{"compound": "fcc aluminum", "expt.": "shear modulus = 25 GPa (fcc, 298 K), Young's modulus = 71 GPa (in tension), C11 = 105.6 GPa (single crystal, 298 K), C12 = 61 GPa (single crystal, 300 K), C44 = 28 GPa (fcc, single crystal, 300 K, literature measurements)", "method": "EAM (force field)", "Hill shear modulus [GPa]": 25.66, "Hill Young's modulus E_H [GPa]": 69.09, "elastic modulus C11 [GPa]": 104.6, "elastic modulus C12 [GPa]": 59.97, "elastic modulus C44 [GPa]": 28.17}
{"compound": "monoclinic Mg₂SiMoO₇", "space_group": "No. 8", "method": "MACE-MPA-0 (machine-learned potential)", "Hill shear modulus [GPa]": 49.39, "Hill Young's modulus E_H [GPa]": 127.7, "ν_H": 0.293, "longitudinal acoustic velocity (polycrystalline average) [km/s]": 6.986, "S-wave velocity of the polycrystalline material [km/s]": 3.782, "elastic-constant Debye temperature T_D [K]": 542.2}
{"compound": "tetragonal Mg₄SSeTe₂", "space_group": "No. 139", "method": "PET-OMAD-S (machine-learned potential)", "Hill shear modulus [GPa]": 33.25, "Hill Young's modulus E_H [GPa]": 82.94, "ω_max(Γ) of the simulation cell [cm-1]": 305.9, "energy relative to the ordered P4/mmm structure [meV per atom]": -35.97, "ν_H": 0.247, "longitudinal acoustic velocity (polycrystalline average) [km/s]": 4.804}
{"compound": "trigonal HfTi₂CN₂", "space_group": "No. 156", "method": "PET-OMAD-S (machine-learned potential)", "Hill shear modulus [GPa]": 167.4, "Hill Young's modulus E_H [GPa]": 410.5, "elastic modulus C11 [GPa]": 462.6, "elastic modulus C12 [GPa]": 131.4, "elastic modulus C13 [GPa]": 155.9, "elastic modulus C33 [GPa]": 435.2}
{"compound": "tetragonal NaLaPI", "space_group": "No. 123", "method": "PBE+D3", "Hill shear modulus [GPa]": 27.40, "Hill Young's modulus E_H [GPa]": 68.84, "elastic modulus C11 [GPa]": 99.78, "elastic modulus C12 [GPa]": 49.34, "elastic modulus C13 [GPa]": 11.12, "elastic modulus C33 [GPa]": 89.30}
{"compound": "trigonal Ga₂AlP₃", "space_group": "No. 156", "method": "PBE", "Hill shear modulus [GPa]": 49.89, "Hill Young's modulus E_H [GPa]": 123.6, "elastic modulus C11 [GPa]": 154.3, "elastic modulus C12 [GPa]": 46.13, "elastic modulus C13 [GPa]": 36.48}
{"compound": "trigonal YCu₂GaO₄", "space_group": "No. 164", "system": "at the lattice parameters of ScCu₂GaO₄", "method": "PBEsol", "Hill shear modulus [GPa]": 24.77, "Hill Young's modulus E_H [GPa]": 71.32, "elastic modulus C11 [GPa]": 234.9, "elastic modulus C12 [GPa]": 130.2, "elastic modulus C13 [GPa]": 167.6}
{"compound": "trigonal SnBrI", "space_group": "No. 156", "method": "rev-vdW-DF2", "Hill shear modulus [GPa]": 7.54, "Hill Young's modulus E_H [GPa]": 19.44, "elastic modulus C11 [GPa]": 30.76, "elastic modulus C12 [GPa]": 9.97, "elastic modulus C13 [GPa]": 10.23}
{"compound": "cubic Ti₄Pd₇Ge₆", "space_group": "No. 229", "method": "PET-OMat-S (machine-learned potential)", "Hill shear modulus [GPa]": 38.89, "Hill Young's modulus E_H [GPa]": 106.8, "elastic modulus C11 [GPa]": 188.6, "elastic modulus C12 [GPa]": 115.0, "elastic modulus C44 [GPa]": 40.33, "ν_H": 0.372}
{"compound": "tetragonal YGaN₂", "space_group": "No. 123", "method": "PET-OMat-S (machine-learned potential)", "Hill shear modulus [GPa]": 106.4, "Hill Young's modulus E_H [GPa]": 256.8, "elastic modulus C11 [GPa]": 309.3, "elastic modulus C12 [GPa]": 43.20, "elastic modulus C13 [GPa]": 82.27, "elastic modulus C33 [GPa]": 281.1}
{"compound": "kesterite Ag₂ZnSiSe₄", "method": "PET-OMat-S (machine-learned potential)", "Hill shear modulus [GPa]": 17.45, "Hill Young's modulus E_H [GPa]": 47.01, "elastic modulus C11 [GPa]": 69.50, "elastic modulus C12 [GPa]": 44.74, "elastic modulus C13 [GPa]": 43.34, "elastic modulus C33 [GPa]": 60.46}
{"compound": "tetragonal NaLaSn₂O₆", "space_group": "No. 123", "method": "MACE-MPA-0 (machine-learned potential)", "Hill shear modulus [GPa]": 75.06, "Hill Young's modulus E_H [GPa]": 193.6, "elastic modulus C11 [GPa]": 280.2, "elastic modulus C12 [GPa]": 75.97, "elastic modulus C13 [GPa]": 99.45, "elastic modulus C33 [GPa]": 270.2}
{"compound": "Ta4InAlC2", "space_group": "P-6m2", "method": "PET-OMat-S (machine-learned potential)", "Hill shear modulus [GPa]": 106.5, "Hill Young's modulus E_H [GPa]": 266.5, "elastic modulus C11 [GPa]": 306.4, "elastic modulus C12 [GPa]": 101.8, "elastic modulus C13 [GPa]": 122.0, "elastic modulus C33 [GPa]": 298.9}
{"compound": "tetragonal CoPtCuNi", "space_group": "No. 99", "method": "EAM (force field)", "Hill shear modulus [GPa]": 56.59, "Hill Young's modulus E_H [GPa]": 152.5, "elastic modulus C11 [GPa]": 246.6, "elastic modulus C12 [GPa]": 107.1, "elastic modulus C13 [GPa]": 149.7, "elastic modulus C33 [GPa]": 195.7}
{"compound": "trigonal CdZn₅S₅Se", "space_group": "No. 156", "method": "Stillinger-Weber (force field)", "Hill shear modulus [GPa]": 31.74, "Hill Young's modulus E_H [GPa]": 84.22, "elastic modulus C11 [GPa]": 124.7, "elastic modulus C12 [GPa]": 57.74, "elastic modulus C13 [GPa]": 57.60, "elastic modulus C33 [GPa]": 134.6}
{"compound": "zinc-blende CdS", "space_group": "F-43m", "expt.": "CdS (hexagonal, P63mc): shear modulus = 15 GPa (polycrystal, 293 K), Young's modulus = 42 GPa (polycrystal, 293 K)", "method": "PBE", "Hill shear modulus [GPa]": 17.35, "Hill Young's modulus E_H [GPa]": 46.99, "elastic modulus C11 [GPa]": 66.84, "elastic modulus C12 [GPa]": 47.38, "elastic modulus C44 [GPa]": 25.54}
{"compound": "trigonal Ti₃Ta₃Al₂C₄", "space_group": "No. 156", "method": "MACE-MPA-0 (machine-learned potential)", "Hill shear modulus [GPa]": 135.0, "Hill Young's modulus E_H [GPa]": 333.1, "elastic modulus C11 [GPa]": 396.9, "elastic modulus C12 [GPa]": 122.1, "elastic modulus C13 [GPa]": 122.3, "elastic modulus C33 [GPa]": 350.2}
{"compound": "cubic NiCu₇", "space_group": "No. 225", "method": "PET-OMat-S (machine-learned potential)", "Hill shear modulus [GPa]": 55.53, "Hill Young's modulus E_H [GPa]": 148.5, "elastic modulus C11 [GPa]": 190.2, "elastic modulus C12 [GPa]": 133.1, "elastic modulus C44 [GPa]": 86.44}
{"compound": "orthorhombic Zn₃Te₂S", "space_group": "No. 36", "method": "MACE-MPA-0+D3(BJ) (machine-learned potential)", "Hill shear modulus [GPa]": 20.95, "Hill Young's modulus E_H [GPa]": 55.90, "ν_H": 0.334, "longitudinal acoustic velocity (polycrystalline average) [km/s]": 3.970, "S-wave velocity of the polycrystalline material [km/s]": 1.981, "elastic-constant Debye temperature T_D [K]": 226.1}
{"compound": "rhombohedral MgZnGe₂O₆", "space_group": "No. 146", "method": "MACE-MPA-0 (machine-learned potential)", "Hill shear modulus [GPa]": 72.76, "Hill Young's modulus E_H [GPa]": 189.4, "elastic modulus C11 [GPa]": 324.2, "elastic modulus C12 [GPa]": 133.7, "elastic modulus C13 [GPa]": 74.66, "elastic modulus C33 [GPa]": 246.7}
{"compound": "Be3MnCoZn3", "space_group": "P-4m2", "method": "MACE-MPA-0 (machine-learned potential)", "Hill shear modulus [GPa]": 53.90, "Hill Young's modulus E_H [GPa]": 142.9, "elastic modulus C11 [GPa]": 159.4, "elastic modulus C12 [GPa]": 126.2, "elastic modulus C13 [GPa]": 120.4, "elastic modulus C33 [GPa]": 178.3}
{"compound": "Be5Hf", "space_group": "P6/mmm", "method": "vdW-DF-cx", "remark": "doubtful: the result may have an error that comes from the set-up or the analysis", "Hill shear modulus [GPa]": 116.8, "Hill Young's modulus E_H [GPa]": 288.7, "elastic modulus C11 [GPa]": 283.4, "elastic modulus C12 [GPa]": 162.9, "elastic modulus C13 [GPa]": 97.42, "elastic modulus C33 [GPa]": 360.2}
{"compound": "hexagonal cadmium selenide", "expt.": "shear modulus = 15 GPa (polycrystal, 298 K), Young's modulus = 42 GPa, C11 = 74.9 GPa (single crystal, 300 K), C12 = 45.2 GPa, C13 = 39.3 GPa (single crystal, 298 K), C33 = 84.3 GPa (hexagonal, single crystal, 298 K)", "method": "PET-OMat-S (machine-learned potential)", "Hill shear modulus [GPa]": 15.83, "Hill Young's modulus E_H [GPa]": 42.53, "elastic modulus C11 [GPa]": 67.69, "elastic modulus C12 [GPa]": 37.59, "elastic modulus C13 [GPa]": 30.33, "elastic modulus C33 [GPa]": 74.56}
{"compound": "rhombohedral MgNi₄S₆", "space_group": "No. 148", "method": "MACE-MPA-0 (machine-learned potential)", "Hill shear modulus [GPa]": 27.57, "Hill Young's modulus E_H [GPa]": 75.63, "elastic modulus C11 [GPa]": 144.4, "elastic modulus C12 [GPa]": 80.28, "elastic modulus C13 [GPa]": 70.65, "elastic modulus C33 [GPa]": 152.9}